DFT results

AgAlSiTe4 [I-4] by HSE06 → calculated minimum direct energy gap 2.42 eV, calculated band gap with SOC 1.64 eV
SrSn4O9 (strontium tin oxide) [P321] by HSE06 → calculated minimum direct energy gap 3.59 eV, calculated band gap with SOC 3.57 eV, crystal density 5.39 g/cm³, formation energy with respect to competing phases 165 meV atom⁻¹
B20 RuGe by HSE06 → calculated minimum direct energy gap 0.71 eV; vs expt.: band gap = 0.15 eV (B20 cubic, ceramic, electrical resistivity)
As2TeSe2 [C2/m] by HSE06 → calculated minimum direct energy gap 0.97 eV